Relaxed structures from a DFT study of interstitial Cu in Sb2S3 (Pnma)

They can include metastable forms and reference structures, such as a clean host or a free molecule. Learned potentials proposed many of the starting structures, and made any amorphous part.

A periodic cell (CuS36Sb24, charge -1), relaxed in r2SCAN+rVV10 with forces of up to 0.14 eV/Å left:
61
Lattice="0 0 -11.2231 0 -11.4668 0 -11.522 0 0" pbc="T T T"
Sb -1.93 -6.801 -10.532
Sb -5.782 -6.851 -10.395
Sb -9.681 -6.806 -10.355
S -9.666 -1.439 -10.2
S -5.814 -1.438 -10.186
S -1.977 -1.422 -10.221
S -5.81 -9.166 -9.569
S -9.581 -9.143 -9.566
S -1.899 -9.049 -9.489
Sb -0.059 -2.647 -9.077
Sb -3.891 -2.545 -8.964
Sb -7.735 -2.575 -8.929
S -0.049 -6.156 -8.793
S -7.684 -6.237 -8.662
S -3.904 -6.218 -8.736
Cu -0.976 -7.876 -7.628
S -0.098 -0.624 -7.441
S -7.722 -0.524 -7.446
S -3.875 -0.54 -7.418
Sb -7.621 -8.256 -7
Sb -3.876 -8.224 -7.04
Sb -10.696 -9.362 -6.751
S -9.629 -3.442 -6.678
S -5.802 -3.438 -6.663
S -1.964 -3.477 -6.627
S -9.525 -7.206 -5.895
S -5.748 -7.068 -5.809
S -2.097 -7.104 -5.838
Sb -9.654 -1.113 -5.761
Sb -5.809 -1.184 -5.665
Sb -2.004 -1.199 -5.645
Sb -3.842 -4.583 -4.898
Sb -7.703 -4.536 -4.885
Sb -0.018 -4.544 -4.92
S -3.878 -10.032 -4.61
S -0.042 -10.065 -4.463
S -7.681 -9.986 -4.528
S -7.705 -2.261 -3.913
S -3.89 -2.27 -3.913
S -0.035 -2.291 -3.918
Sb -2.031 -8.835 -3.379
Sb -5.769 -8.901 -3.24
Sb -9.532 -8.866 -3.131
S -9.619 -5.157 -3.125
S -5.801 -5.185 -3.116
S -1.94 -5.145 -3.134
S -5.729 -10.958 -1.787
S -9.65 -10.941 -1.768
S -1.954 -10.871 -1.815
Sb -1.961 -3.086 -1.658
Sb -5.79 -3.154 -1.639
Sb -9.587 -3.12 -1.646
S -7.704 -8.07 -1.164
S -3.872 -7.986 -1.03
S -0.018 -7.949 -1.039
S -7.695 -4.244 -0.354
S -3.848 -4.235 -0.374
S -0.022 -4.194 -0.392
Sb -7.686 -10.258 -0.011
Sb -3.861 -10.241 -0.043
Sb -0.054 -10.204 -0.016

A periodic cell (CuS36Sb24, charge +2, atomic moments summing to 0.8 μB), relaxed in r2SCAN+rVV10 with forces of up to 0.11 eV/Å left:
61
Lattice="0 0 -11.2231 0 -11.4668 0 -11.522 0 0" pbc="T T T"
Sb -5.719 -6.94 -10.531
Sb -9.496 -6.873 -10.369
Sb -1.944 -6.875 -10.338
S -5.764 -1.42 -10.164
S -9.614 -1.433 -10.102
S -1.909 -1.432 -10.101
S -9.644 -9.172 -9.519
S -5.745 -9.169 -9.484
S -1.856 -9.172 -9.486
Sb -7.67 -2.557 -8.936
Sb -3.841 -2.564 -8.946
Sb -11.516 -2.53 -8.763
S -3.808 -6.251 -8.698
S -11.504 -6.205 -8.663
S -7.674 -6.24 -8.709
S -7.627 -0.574 -7.331
S -3.864 -0.586 -7.337
S -11.512 -0.518 -7.295
Sb -11.491 -8.254 -7.17
Sb -7.666 -8.284 -7.145
Sb -3.794 -8.3 -7.141
S -9.574 -3.453 -6.562
S -1.913 -3.458 -6.551
S -5.727 -3.544 -6.48
S -9.558 -7.167 -5.892
S -5.731 -7.152 -5.946
S -1.89 -7.176 -5.893
Sb -9.581 -1.184 -5.556
Sb -5.747 -1.157 -5.632
Sb -1.918 -1.181 -5.557
Sb -11.499 -4.519 -4.852
Sb -7.607 -4.559 -4.804
Sb -3.885 -4.554 -4.817
S -7.655 -10.054 -4.611
S -3.901 -10.066 -4.613
S -0.003 -10.042 -4.572
S -11.507 -2.266 -3.83
S -7.691 -2.321 -3.777
S -3.788 -2.331 -3.761
Sb -9.6 -8.97 -3.31
Sb -5.763 -8.96 -3.328
Sb -1.924 -8.98 -3.292
S -9.65 -5.185 -2.963
S -5.742 -5.208 -3.045
S -1.793 -5.202 -2.951
S -9.561 -10.987 -1.774
S -1.95 -11.006 -1.782
S -5.761 -10.949 -1.756
Cu -11.482 -5.937 -1.645
Sb -1.953 -3.056 -1.566
Sb -9.503 -3.049 -1.559
Sb -5.731 -3.142 -1.546
S -0.034 -8.131 -1.282
S -7.683 -8.002 -0.983
S -3.823 -8.02 -0.991
S -11.472 -4.176 -0.268
S -7.655 -4.233 -0.277
S -3.799 -4.238 -0.289
Sb -11.518 -10.331 -0.053
Sb -7.675 -10.278 -0.003
Sb -3.855 -10.295 -0.015

A periodic cell (CuS36Sb24, charge +2, atomic moments summing to 0.7 μB), relaxed in r2SCAN+rVV10:
61
Lattice="0 0 -11.2231 0 -11.4668 0 -11.522 0 0" pbc="T T T"
Sb -3.814 -10.241 -11.22
Sb -9.633 -6.885 -10.481
Sb -5.664 -6.881 -10.486
Sb -1.883 -6.871 -10.4
S -9.755 -1.368 -10.19
S -5.748 -1.361 -10.181
S -1.986 -1.439 -10.12
S -9.583 -9.133 -9.463
S -5.75 -9.128 -9.458
S -1.901 -9.155 -9.442
Sb -7.742 -2.384 -9.129
Sb -3.885 -2.585 -8.88
Sb -0.085 -2.577 -8.879
S -11.501 -6.232 -8.671
S -3.821 -6.236 -8.672
S -7.676 -6.249 -8.633
Cu -7.692 -4.36 -7.447
S -7.754 -0.536 -7.394
S -3.896 -0.576 -7.336
S -0.063 -0.58 -7.335
Sb -11.506 -8.285 -7.172
Sb -3.827 -8.284 -7.174
Sb -7.664 -8.3 -7.093
S -9.69 -3.536 -6.634
S -5.761 -3.516 -6.646
S -1.969 -3.52 -6.569
S -9.591 -7.2 -5.864
S -5.726 -7.195 -5.869
S -1.897 -7.194 -5.894
Sb -9.672 -1.238 -5.659
Sb -5.855 -1.224 -5.661
Sb -2.01 -1.23 -5.584
Sb -3.852 -4.633 -4.785
Sb -0.082 -4.617 -4.813
S -3.836 -10.067 -4.557
S -0.013 -10.071 -4.557
S -7.684 -10.045 -4.541
Sb -7.734 -4.732 -4.533
S -3.927 -2.337 -3.882
S -0.028 -2.342 -3.869
S -7.723 -2.384 -3.821
Sb -9.613 -8.93 -3.302
Sb -5.751 -8.933 -3.295
Sb -1.921 -8.941 -3.343
S -1.966 -5.208 -3.041
S -9.67 -5.253 -2.95
S -5.77 -5.251 -2.949
S -9.6 -10.928 -1.74
S -5.738 -10.929 -1.738
S -1.909 -10.918 -1.728
Sb -9.664 -3.119 -1.573
Sb -5.771 -3.123 -1.56
Sb -1.954 -3.152 -1.529
S -11.501 -7.966 -0.968
S -7.666 -7.969 -1.011
S -3.835 -7.965 -0.962
S -3.863 -4.263 -0.281
S -0.038 -4.266 -0.295
S -7.714 -4.167 -0.264
Sb -11.494 -10.243 -0.001
Sb -7.658 -10.213 -0.013

A periodic cell (CuS36Sb24, charge +1), relaxed in r2SCAN+rVV10 with forces of up to 0.12 eV/Å left:
61
Lattice="0 0 -11.2231 0 -11.4668 0 -11.522 0 0" pbc="T T T"
Sb -11.504 -10.26 -11.129
Sb -7.774 -10.279 -11.149
Sb -3.871 -10.233 -11.102
Sb -9.6 -6.853 -10.372
Sb -5.765 -6.885 -10.447
Sb -1.923 -6.878 -10.445
S -5.76 -1.42 -10.154
S -1.921 -1.421 -10.153
S -9.602 -1.405 -10.146
S -9.612 -9.184 -9.465
S -5.766 -9.144 -9.422
S -1.92 -9.134 -9.408
Sb -11.52 -2.51 -8.876
Sb -7.676 -2.511 -8.884
Sb -3.833 -2.522 -8.882
S -11.494 -6.234 -8.666
S -7.703 -6.241 -8.665
S -3.844 -6.204 -8.687
S -11.498 -0.487 -7.361
S -7.674 -0.494 -7.361
S -3.829 -0.491 -7.376
Sb -3.82 -8.232 -7.216
Sb -11.497 -8.237 -7.088
Sb -7.672 -8.244 -7.079
S -9.577 -3.408 -6.578
S -5.732 -3.422 -6.59
S -1.902 -3.414 -6.594
S -5.731 -7.163 -5.868
S -1.914 -7.15 -5.879
S -9.579 -7.122 -5.842
Sb -5.759 -1.141 -5.654
Sb -1.883 -1.139 -5.651
Sb -9.582 -1.155 -5.575
Sb -11.48 -4.51 -4.826
Sb -7.649 -4.511 -4.832
Sb -3.799 -4.549 -4.802
S -7.717 -9.971 -4.499
S -3.874 -9.995 -4.507
S -0.01 -9.966 -4.502
S -11.505 -2.245 -3.844
S -7.659 -2.249 -3.841
S -3.818 -2.212 -3.843
Sb -9.62 -8.876 -3.209
Sb -5.832 -8.842 -3.244
Sb -1.892 -8.845 -3.239
S -9.575 -5.171 -3.078
S -5.725 -5.174 -3.075
S -1.892 -5.172 -3.072
Cu -3.842 -0.14 -2.838
S -1.953 -10.919 -1.756
S -9.622 -10.925 -1.701
S -5.737 -10.919 -1.746
Sb -9.568 -3.162 -1.558
Sb -5.735 -3.177 -1.521
Sb -1.876 -3.173 -1.515
S -7.664 -8.041 -0.976
S -0.041 -8.034 -0.98
S -3.847 -7.99 -0.93
S -11.472 -4.276 -0.273
S -7.652 -4.277 -0.279
S -3.799 -4.277 -0.269

A periodic cell (CuS36Sb24, charge +1), relaxed in r2SCAN+rVV10:
61
Lattice="0 0 -11.2231 0 -11.4668 0 -11.522 0 0" pbc="T T T"
Sb -0.037 -10.287 -11.165
Sb -9.627 -6.944 -10.454
Sb -1.929 -6.924 -10.452
Sb -5.798 -6.913 -10.429
S -5.803 -1.568 -10.185
S -1.984 -1.481 -10.174
S -9.665 -1.523 -10.147
S -9.611 -9.218 -9.488
S -1.912 -9.211 -9.487
S -5.592 -9.116 -9.249
Cu -6.361 -11.164 -9.082
Sb -3.869 -2.616 -8.88
Sb -0.072 -2.584 -8.892
Sb -7.815 -2.688 -8.828
S -11.519 -6.269 -8.706
S -7.709 -6.26 -8.696
S -3.803 -6.237 -8.689
S -7.691 -0.563 -7.446
S -3.932 -0.559 -7.407
S -0.085 -0.548 -7.377
Sb -7.652 -8.276 -7.151
Sb -3.8 -8.253 -7.158
Sb -11.506 -8.266 -7.147
S -9.616 -3.413 -6.669
S -5.809 -3.471 -6.614
S -1.976 -3.45 -6.602
S -9.583 -7.184 -5.879
S -5.737 -7.178 -5.903
S -1.834 -7.142 -5.853
Sb -9.787 -1.202 -5.569
Sb -5.848 -1.216 -5.597
Sb -2.03 -1.171 -5.645
Sb -3.88 -4.567 -4.88
Sb -7.741 -4.577 -4.85
Sb -0.087 -4.582 -4.818
S -7.708 -10.048 -4.591
S -3.861 -10.042 -4.551
S -0.017 -10.064 -4.533
S -7.741 -2.312 -3.863
S -3.9 -2.301 -3.881
S -0.033 -2.254 -3.905
Sb -5.787 -8.969 -3.29
Sb -9.617 -8.939 -3.342
Sb -1.954 -8.934 -3.275
S -9.655 -5.219 -3.098
S -5.798 -5.244 -3.132
S -1.934 -5.177 -3.107
S -9.621 -10.998 -1.804
S -5.789 -11.01 -1.793
S -1.942 -10.977 -1.76
Sb -5.792 -3.23 -1.643
Sb -9.617 -3.228 -1.538
Sb -1.943 -3.179 -1.498
S -0.002 -8.058 -0.999
S -3.867 -8.049 -1.009
S -7.637 -8.063 -0.942
S -7.678 -4.337 -0.322
S -3.856 -4.323 -0.331
S -0.026 -4.334 -0.293
Sb -7.796 -10.383 -0.145
Sb -3.815 -10.328 -0.07

A periodic cell (CuS36Sb24, atomic moments summing to 0.6 μB), relaxed in r2SCAN+rVV10 with forces of up to 0.12 eV/Å left:
61
Lattice="0 0 -11.2231 0 -11.4668 0 -11.522 0 0" pbc="T T T"
Sb -9.59 -6.931 -10.477
Sb -5.751 -6.933 -10.47
Sb -1.912 -6.948 -10.486
S -9.618 -1.442 -10.17
S -5.782 -1.412 -10.125
S -1.926 -1.442 -10.088
S -9.623 -9.203 -9.519
S -5.807 -9.239 -9.497
S -1.945 -9.204 -9.492
Sb -11.448 -2.574 -8.785
Sb -3.946 -2.588 -8.799
Sb -7.692 -2.511 -8.844
S -7.716 -6.254 -8.713
S -3.869 -6.316 -8.722
S -0.015 -6.275 -8.738
S -11.521 -0.528 -7.373
S -7.71 -0.489 -7.364
S -3.818 -0.526 -7.363
Sb -3.88 -8.361 -7.241
Sb -11.504 -8.32 -7.23
Sb -7.692 -8.274 -7.197
S -9.595 -3.412 -6.651
S -5.779 -3.403 -6.691
S -1.902 -3.463 -6.635
S -1.934 -7.273 -5.989
S -9.614 -7.184 -5.937
S -5.759 -7.205 -5.947
Sb -5.714 -1.194 -5.569
Sb -1.931 -1.213 -5.587
Sb -9.562 -1.15 -5.632
Sb -3.809 -4.606 -4.899
Sb -11.495 -4.578 -4.84
Sb -7.66 -4.567 -4.802
S -3.906 -10.056 -4.594
S -7.739 -10.022 -4.571
S -0.046 -10.037 -4.605
S -7.661 -2.273 -3.91
S -3.831 -2.317 -3.929
S -0.009 -2.327 -3.874
Sb -1.968 -8.89 -3.428
Sb -9.649 -8.92 -3.309
Sb -5.811 -8.937 -3.306
S -1.942 -5.431 -3.29
S -9.564 -5.182 -3.095
S -5.737 -5.191 -3.101
S -9.655 -10.968 -1.818
S -5.796 -10.972 -1.798
S -1.981 -10.911 -1.816
Cu -2.702 -4.492 -1.541
Sb -9.516 -3.165 -1.477
Sb -5.774 -3.208 -1.459
Sb -1.322 -2.345 -1.193
S -7.723 -8.061 -1.062
S -3.879 -8.031 -1.013
S -0.043 -8.028 -1.039
S -11.406 -4.25 -0.285
S -7.667 -4.329 -0.271
Sb -0.041 -10.31 -0.083
Sb -7.738 -10.312 -0.048
Sb -3.924 -10.298 -0.026
S -4.174 -4.381 -0.001

A periodic cell (CuS36Sb24, atomic moments summing to 0.6 μB), relaxed in r2SCAN+rVV10:
61
Lattice="0 0 -11.2231 0 -11.4668 0 -11.522 0 0" pbc="T T T"
Sb -9.551 -6.915 -10.533
Sb -5.724 -6.936 -10.534
Sb -1.879 -6.927 -10.51
S -5.758 -1.433 -10.208
S -1.94 -1.447 -10.154
S -9.613 -1.412 -10.096
S -1.871 -9.205 -9.556
S -9.551 -9.171 -9.54
S -5.682 -9.223 -9.539
Sb -7.598 -2.6 -8.874
Sb -3.851 -2.531 -8.883
S -11.471 -6.275 -8.77
S -7.615 -6.307 -8.766
S -3.761 -6.262 -8.756
Sb -0.123 -2.595 -8.751
S -7.688 -0.559 -7.417
S -11.506 -0.534 -7.384
S -3.88 -0.5 -7.402
Sb -7.572 -8.358 -7.283
Sb -11.473 -8.321 -7.276
Sb -3.758 -8.286 -7.251
S -1.926 -3.39 -6.757
S -9.585 -3.487 -6.679
S -5.766 -3.445 -6.695
S -9.518 -7.275 -6.025
S -5.684 -7.212 -5.989
S -1.839 -7.204 -5.975
Sb -1.971 -1.162 -5.666
Sb -9.6 -1.25 -5.603
Sb -5.803 -1.214 -5.63
Sb -11.503 -4.61 -4.877
Sb -7.696 -4.649 -4.947
Sb -3.852 -4.6 -4.81
S -7.645 -10.059 -4.644
S -11.488 -10.047 -4.63
S -3.813 -10.038 -4.609
S -3.832 -2.293 -3.961
S -0.011 -2.32 -3.982
S -7.717 -2.398 -3.905
Sb -9.566 -8.892 -3.463
Sb -5.733 -8.944 -3.359
Sb -1.89 -8.934 -3.351
S -9.609 -5.377 -3.298
S -5.722 -5.2 -3.13
S -1.906 -5.202 -3.118
Cu -8.61 -4.049 -1.903
S -5.72 -10.971 -1.837
S -1.854 -10.972 -1.848
S -9.51 -10.906 -1.843
Sb -5.665 -3.18 -1.452
Sb -1.947 -3.197 -1.507
S -3.781 -8.054 -1.093
S -11.455 -8.02 -1.092
Sb -10.253 -2.297 -1.14
S -7.608 -8.015 -1.049
S -3.779 -4.359 -0.285
S -0.077 -4.274 -0.288
S -7.37 -4.363 -0.161
Sb -11.469 -10.286 -0.119
Sb -7.581 -10.289 -0.066
Sb -3.78 -10.308 -0.083

A periodic cell (CuS36Sb24, charge -1), relaxed in r2SCAN+rVV10 with forces of up to 0.12 eV/Å left:
61
Lattice="0 0 -11.2231 0 -11.4668 0 -11.522 0 0" pbc="T T T"
Sb -11.473 -10.437 -11.213
Sb -9.698 -6.903 -10.564
Sb -1.842 -6.895 -10.583
Sb -5.775 -6.833 -10.49
S -9.917 -1.215 -10.464
S -5.733 -1.334 -10.344
S -1.914 -1.332 -10.242
S -9.596 -9.141 -9.481
S -5.781 -9.131 -9.53
S -1.992 -9.072 -9.431
Sb -7.409 -2.893 -9.352
Sb -4.008 -2.723 -9.232
Sb -0.015 -2.502 -9.177
S -11.518 -6.232 -8.747
S -7.593 -6.21 -8.663
S -3.987 -6.153 -8.663
Cu -5.759 -4.595 -8.341
S -7.603 -0.682 -7.391
S -3.923 -0.654 -7.421
S -11.497 -0.57 -7.384
Sb -0.001 -8.28 -7.255
Sb -7.652 -8.275 -7.167
Sb -3.857 -8.245 -7.197
S -1.95 -3.557 -6.573
S -9.54 -3.579 -6.538
S -5.741 -3.607 -6.283
S -9.594 -7.175 -5.956
S -1.913 -7.174 -5.963
S -5.773 -7.188 -5.847
Sb -5.774 -1.151 -5.753
Sb -9.538 -1.25 -5.74
Sb -1.917 -1.251 -5.749
Sb -11.494 -4.577 -4.86
Sb -3.776 -4.651 -4.735
Sb -7.72 -4.635 -4.747
S -3.874 -10.002 -4.569
S -0.029 -10.022 -4.605
S -7.747 -9.996 -4.536
S -0.009 -2.311 -3.89
S -7.702 -2.37 -3.742
S -3.776 -2.388 -3.723
Sb -9.667 -8.854 -3.354
Sb -5.794 -8.885 -3.31
Sb -1.937 -8.934 -3.336
S -5.73 -5.275 -2.985
S -9.654 -5.215 -2.995
S -1.844 -5.238 -2.985
S -9.649 -10.853 -1.789
S -5.76 -10.902 -1.777
S -1.911 -10.936 -1.793
Sb -5.709 -3.105 -1.791
Sb -9.667 -3.086 -1.621
Sb -1.864 -3.127 -1.623
S -7.707 -7.983 -1.05
S -3.819 -7.982 -1.049
S -0.017 -7.916 -0.954
S -7.667 -4.216 -0.377
S -3.811 -4.204 -0.328
S -11.5 -4.271 -0.238
Sb -7.67 -10.225 -0.016
Sb -3.825 -10.235 -0.038

A periodic cell (CuS36Sb24, charge -3), relaxed in r2SCAN+rVV10 with forces of up to 0.14 eV/Å left:
61
Lattice="0 0 -11.2231 0 -11.4668 0 -11.522 0 0" pbc="T T T"
Sb -9.611 -6.999 -10.47
Sb -5.692 -6.969 -10.466
Sb -1.856 -6.968 -10.426
S -5.722 -1.529 -10.142
S -1.929 -1.543 -10.148
S -9.648 -1.483 -10.012
S -5.695 -9.254 -9.416
S -9.573 -9.213 -9.352
S -1.871 -9.208 -9.351
Sb -7.584 -2.711 -8.853
Sb -3.822 -2.643 -8.81
S -7.601 -6.348 -8.695
Sb -0.075 -2.719 -8.742
S -11.487 -6.322 -8.632
S -3.83 -6.291 -8.639
Sb -7.611 -8.489 -7.457
S -7.646 -0.601 -7.456
S -3.809 -0.552 -7.429
S -0.018 -0.581 -7.422
Sb -0.027 -8.469 -7.233
Sb -3.758 -8.401 -7.232
S -9.581 -3.462 -6.696
S -5.705 -3.447 -6.656
S -1.927 -3.421 -6.645
S -9.47 -7.24 -6.054
S -5.736 -7.241 -5.968
S -1.885 -7.231 -5.942
Sb -9.541 -1.212 -5.648
Sb -5.747 -1.204 -5.59
Sb -1.887 -1.015 -5.632
S -0.126 -10.135 -4.787
Sb -7.638 -4.61 -4.831
Sb -0.022 -4.558 -4.845
Sb -3.762 -4.512 -4.763
S -7.639 -10.152 -4.675
S -3.776 -10.087 -4.695
S -11.455 -2.26 -3.989
S -7.676 -2.289 -3.96
S -3.854 -2.235 -3.868
Sb -6.083 -8.483 -3.723
Sb -9.019 -8.185 -3.746
Sb -1.884 -8.955 -3.623
S -9.572 -5.321 -3.236
S -5.753 -5.161 -3.08
S -1.855 -5.126 -3.093
S -1.88 -10.97 -1.848
S -5.761 -10.944 -1.786
S -9.554 -11.004 -1.746
Cu -9.016 -4.186 -1.48
Sb -5.73 -3.181 -1.345
Sb -1.816 -3.072 -1.288
Sb -10.311 -2.044 -1.16
S -3.776 -8.03 -0.975
S -7.689 -8.092 -0.857
S -11.472 -8.023 -0.91
S -3.814 -4.359 -0.278
Sb -0.004 -10.384 -0.154
Sb -3.87 -10.347 -0.208
S -0.094 -4.384 -0.154
Sb -7.596 -10.436 -0.096
S -7.397 -4.416 -0.039

A periodic cell (CuS36Sb24, atomic moments summing to 0.5 μB), relaxed in r2SCAN+rVV10:
61
Lattice="0 0 -11.2231 0 -11.4668 0 -11.522 0 0" pbc="T T T"
Sb -9.571 -7.006 -10.537
Sb -5.694 -6.982 -10.383
Sb -1.928 -6.994 -10.385
S -9.633 -1.497 -10.188
S -5.798 -1.483 -10.225
S -1.945 -1.485 -10.234
S -9.582 -9.293 -9.581
S -5.752 -9.293 -9.487
S -1.9 -9.295 -9.457
Sb -3.864 -2.588 -9
Sb -7.7 -2.594 -8.918
Sb -0.032 -2.592 -8.92
S -11.469 -6.353 -8.755
S -7.682 -6.337 -8.758
S -3.816 -6.247 -8.678
Cu -3.832 -9.999 -8.438
S -3.858 -0.535 -7.46
S -7.697 -0.549 -7.43
S -0.038 -0.547 -7.435
Sb -11.424 -8.361 -7.175
Sb -7.696 -8.318 -7.127
Sb -3.817 -8.059 -6.747
S -9.622 -3.438 -6.686
S -5.762 -3.421 -6.641
S -1.952 -3.424 -6.645
S -9.585 -7.199 -5.929
S -1.622 -7.163 -5.858
S -6.056 -7.089 -5.782
Sb -9.641 -1.181 -5.682
Sb -5.851 -1.162 -5.636
Sb -1.904 -1.168 -5.639
Sb -7.685 -4.551 -4.887
Sb -3.855 -4.536 -4.887
Sb -0.018 -4.547 -4.896
S -11.506 -10.076 -4.587
S -7.699 -10.069 -4.577
S -3.84 -9.926 -4.595
S -3.854 -2.283 -3.885
S -0.013 -2.255 -3.928
S -7.697 -2.242 -3.927
Sb -9.624 -8.967 -3.317
Sb -5.828 -8.892 -3.301
Sb -1.886 -8.907 -3.307
S -1.919 -5.202 -3.152
S -9.609 -5.204 -3.149
S -5.779 -5.186 -3.144
S -5.761 -11.024 -1.912
S -1.906 -11.027 -1.907
S -9.604 -11.014 -1.814
Sb -9.597 -3.231 -1.563
Sb -5.765 -3.186 -1.599
Sb -1.905 -3.201 -1.599
S -3.824 -8.11 -1.065
S -7.638 -8.108 -1.035
S -0.013 -8.111 -1.025
S -3.833 -4.306 -0.369
Sb -3.843 -10.433 -0.273
S -11.509 -4.354 -0.346
S -7.671 -4.34 -0.344
Sb -11.509 -10.378 -0.052
Sb -7.693 -10.38 -0.073

A periodic cell (CuS36Sb24, charge +2, atomic moments summing to 0.7 μB), relaxed in r2SCAN+rVV10:
61
Lattice="0 0 -11.2231 0 -11.4668 0 -11.522 0 0" pbc="T T T"
Sb -9.592 -6.954 -10.469
Sb -5.728 -6.955 -10.363
Sb -1.933 -6.95 -10.36
S -9.615 -1.471 -10.17
S -5.781 -1.472 -10.208
S -1.93 -1.467 -10.209
S -9.601 -9.241 -9.48
S -5.809 -9.248 -9.377
S -1.863 -9.241 -9.379
Sb -3.85 -2.577 -8.975
Sb -7.685 -2.56 -8.893
Sb -0.019 -2.557 -8.896
S -11.509 -6.281 -8.7
S -7.684 -6.282 -8.705
Cu -3.843 -10.089 -8.644
S -3.833 -6.244 -8.642
S -3.843 -0.515 -7.456
S -7.682 -0.506 -7.412
S -0.005 -0.506 -7.407
Sb -11.486 -8.285 -7.142
Sb -7.68 -8.286 -7.146
Sb -3.821 -8.132 -6.895
S -9.6 -3.41 -6.643
S -5.75 -3.392 -6.63
S -1.924 -3.394 -6.631
S -9.58 -7.155 -5.896
S -5.81 -7.095 -5.842
S -1.814 -7.097 -5.837
Sb -9.602 -1.137 -5.669
Sb -1.853 -1.157 -5.603
Sb -5.823 -1.142 -5.618
Sb -11.519 -4.503 -4.86
Sb -7.684 -4.494 -4.86
Sb -3.845 -4.47 -4.848
S -3.865 -9.894 -4.575
S -7.708 -9.994 -4.543
S -0.019 -9.996 -4.535
S -7.679 -2.21 -3.898
S -3.844 -2.221 -3.852
S -0.004 -2.212 -3.902
Sb -9.621 -8.895 -3.283
Sb -5.808 -8.855 -3.263
Sb -1.912 -8.855 -3.25
S -9.603 -5.155 -3.132
S -5.761 -5.172 -3.122
S -1.908 -5.169 -3.124
S -5.788 -11.006 -1.886
S -1.91 -11.008 -1.882
S -9.61 -10.971 -1.784
Sb -5.762 -3.188 -1.562
Sb -1.904 -3.192 -1.554
Sb -9.596 -3.198 -1.511
S -3.848 -8.125 -0.984
S -0.034 -8.084 -0.955
S -7.655 -8.078 -0.95
Sb -3.857 -10.478 -0.303
S -11.503 -4.333 -0.305
S -7.673 -4.331 -0.313
S -3.826 -4.307 -0.322
Sb -11.502 -10.363 -0.019
Sb -7.739 -10.365 -0.032

A periodic cell (CuS72Sb48, charge +3), relaxed in r2SCAN+rVV10:
121
Lattice="0 11.4668 -11.2231 0 -11.4668 -11.2231 -11.522 0 -11.2231" pbc="T T T"
Sb -11.417 3.181 -29.669
Sb -9.722 -1.179 -28.073
S -11.446 1.416 -27.014
S -7.637 1.437 -26.967
S -7.699 -2.265 -26.32
Sb -9.567 2.527 -25.68
S -9.681 6.285 -25.559
S -9.574 -5.198 -25.506
S -9.56 0.511 -24.167
S -5.716 0.525 -24.205
Sb -5.77 -3.212 -23.984
Sb -9.636 -3.185 -23.933
S -11.463 -8.021 -23.432
S -11.501 3.429 -23.414
S -7.652 3.434 -23.418
S -7.666 -4.327 -22.724
S -7.782 7.134 -22.724
Sb -11.491 -10.313 -22.488
Sb -7.6 1.143 -22.476
Sb -3.794 1.196 -22.453
Sb -11.405 1.226 -22.34
Sb -9.404 -6.951 -21.738
Sb -9.525 4.546 -21.728
Sb -5.666 4.576 -21.668
S -9.567 -1.477 -21.369
S -5.709 -1.459 -21.43
S -1.93 -1.453 -21.433
S -9.669 10.007 -21.391
S -9.481 -9.24 -20.749
S -9.596 2.265 -20.705
S -5.705 2.311 -20.667
S -1.865 2.331 -20.683
Sb -7.637 -2.567 -20.152
Sb -3.841 -2.556 -20.137
Sb -7.804 8.841 -20.109
S -7.512 -6.402 -19.95
S -11.39 -6.268 -19.957
Sb -11.456 -2.439 -19.926
S -11.466 5.24 -19.882
S -7.666 5.195 -19.932
S -3.791 5.25 -19.921
S -3.789 -6.271 -19.838
S -7.634 -0.501 -18.663
S -0.075 -0.558 -18.593
S -3.826 -0.539 -18.617
S -7.808 10.895 -18.579
Sb -3.77 3.162 -18.54
Sb -11.493 3.205 -18.357
Sb -7.678 3.195 -18.417
Sb -7.61 -8.377 -18.295
S -9.764 -3.294 -18.124
S -5.76 -3.452 -17.855
S -5.797 8.051 -17.864
S -1.955 -3.485 -17.764
S -9.697 7.992 -17.767
S -9.51 -7.185 -17.168
S -5.735 4.245 -17.157
S -1.824 4.255 -17.19
S -5.749 -7.176 -17.07
S -1.871 -7.148 -17.066
S -9.54 4.311 -17.096
Sb -5.814 -1.179 -16.895
Sb -9.612 -1.085 -16.941
Sb -1.996 -1.19 -16.822
Sb -5.966 10.267 -16.8
Sb -3.869 -4.544 -16.125
Sb -3.934 6.939 -16.098
Sb -7.702 -4.597 -15.982
Sb -0.036 -4.58 -16.035
Sb -7.77 6.889 -16.046
S -3.794 1.493 -15.901
S -7.664 1.401 -15.793
S -3.804 -9.986 -15.74
S -11.479 1.468 -15.748
S -7.806 -2.25 -15.222
S -3.905 -2.321 -15.054
S -3.865 9.195 -15.105
S -0.057 -2.33 -15.005
Sb -5.727 2.672 -14.79
Sb -1.853 2.651 -14.733
Sb -5.719 -8.89 -14.481
Sb -1.884 -8.887 -14.47
Sb -9.557 2.557 -14.517
S -1.92 6.279 -14.373
S -5.894 -5.203 -14.314
S -1.989 -5.246 -14.302
S -5.771 6.255 -14.343
S -5.716 0.469 -13.179
S -1.856 0.501 -13.203
S -1.891 -10.939 -12.99
S -9.568 0.514 -12.987
Sb -1.979 -3.2 -12.91
Sb -1.956 8.282 -12.772
Sb -9.662 -3.203 -12.743
Sb -5.848 -3.182 -12.73
S -3.745 3.52 -12.418
S -3.796 -8.003 -12.214
S -7.559 3.389 -12.189
Sb -3.786 1.198 -11.924
S -3.944 -4.276 -11.55
S -3.831 7.123 -11.56
S -0.056 -4.239 -11.531
S -0.045 7.144 -11.521
Sb -7.684 1.127 -11.221
Sb -1.766 -6.871 -10.462
Sb -5.592 4.439 -10.384
Sb -1.817 4.576 -10.305
S -5.952 -1.535 -10.164
S -2.427 -1.117 -10.23
Cu -3.644 0.669 -9.479
S -5.565 2.09 -9.432
S -1.808 2.308 -9.329
Sb -3.987 -2.556 -8.915
Sb -0.054 8.904 -8.933
S -3.974 -0.441 -7.478
S -0.085 -0.349 -7.405
Sb -3.787 3.191 -7.028
S -1.964 -3.373 -6.662
Sb -1.945 -1.163 -5.571
Sb -0.117 -4.538 -4.869
S -0.03 -2.215 -3.977
